DFT results

Compound & Space group & System & Method & Average volume per atom [Å³/atom] & experiment \\
\hline
Co1 Pd2 Si4 Ti1 & Pm, No. 6 & - & r2SCAN & 14 & - \\
Al2 N7 Sc3 Y2 & R3m, No. 160 & - & r2SCAN & 11 & - \\
ψ-Au$_{3}$In$_{2}$ & - & - & PBEsol & 21 & - \\
Au2 U1 & Cmmm, No. 65 & (001) in-plane biaxial strain of +1% & HSE06 & 21 & unstrained Au2 U1 (P-3m1): volume = 20.30 Å³/atom (diffraction) \\
Rh1 Sn2 & Pnma, No. 62 & - & PBEsol & 20 & Rh1 Sn2 (I4/mcm): volume = 19.25 Å³/atom (diffraction) \\
C$_{5}$H$_{5}$NO$_{3}$S & P2$_{1}$/c, No. 14 & under an applied pressure of 4 GPa & HSE06+D3(BJ) & 8 & C5H5NO3S (P21/c) at ambient pressure: volume = 10.26 Å³/atom (298 K, diffraction) \\
Hf1 Mg1 Pt1 Zn1 & P4$_{2}$/mmc, No. 131 & (001) in-plane biaxial strain of +3.6% & r2SCAN+rVV10 & 17 & - \\
Co1 Ni1 Sb4 V2 & P$\bar{3}$m1, No. 164 & (0001) in-plane biaxial strain of -1.5% & PBEsol & 18 & - \\
Al1 Pd3 & Pm$\bar{3}$m, No. 221 & - & r2SCAN-L & 15 & - \\
Ba1 Ir1 Pb1 & P4/nmm, No. 129 & under an applied pressure of 6 GPa & PET-OMat-S (machine-learned potential) & 27 & - \\
normal spinel MgAl$_{2}$O$_{4}$ & - & (110) in-plane biaxial strain of -1.5% & HSE06 & 9 & unstrained MgAl2O4 (Fd-3m): volume = 9.87 Å³/atom (diffraction) \\
Fe4 Si3 Ti1 & P4/mmm, No. 123 & - & r2SCAN & 11 & - \\
Pt3Ni4Ge4 & P3m1 & +0.8% uniaxial strain along [0001] & MACE-MPA-0 (machine-learned potential) & 14 & - \\
Ba1 Pb2 Te3 & P$\bar{3}$m1, No. 164 & - & r2SCAN & 38 & - \\
Br1 I1 N2 Zr2 & Pmm2, No. 25 & - & PET-OMAD-S+D3(BJ) (machine-learned potential) & 21 & - \\
Cs2 H6 Si1 & Fm$\bar{3}$m, No. 225 & - & r2SCAN & 17 & - \\
Ag1 Pd1 Sn6 & R$\bar{3}$, No. 148 & - & r2SCAN & 25 & - \\
Mo1 Ta3 W2 & Cmmm, No. 65 & (100) in-plane biaxial strain of +0.5% & PBEsol & 17 & - \\
N1 Na9 Te3 & Pm$\bar{3}$m, No. 221 & - & PBEsol & 25 & - \\
Ge1 Li2 Mg1 & F$\bar{4}$3m, No. 216 & - & PET-OMat-S (machine-learned potential) & 17 & - \\
As2 S3 Sb4 Te1 & Cm, No. 8 & - & r2SCAN+D3(BJ) & 26 & - \\
C8H8N2O2 & C2/c & at 3 GPa & r2SCAN+D4 & 8 & C8H8N2O2 (C2/c) at ambient pressure: volume = 9.38 Å³/atom (133 K, diffraction) \\
Ga3Al4P6As & R3m & - & PET-MAD-S 1.6 (machine-learned potential) & 21 & - \\
Ca6 Si5 Sn1 Sr6 & P$\bar{6}$, No. 174 & (0001) in-plane biaxial strain of -1.5% & r2SCAN & 31 & - \\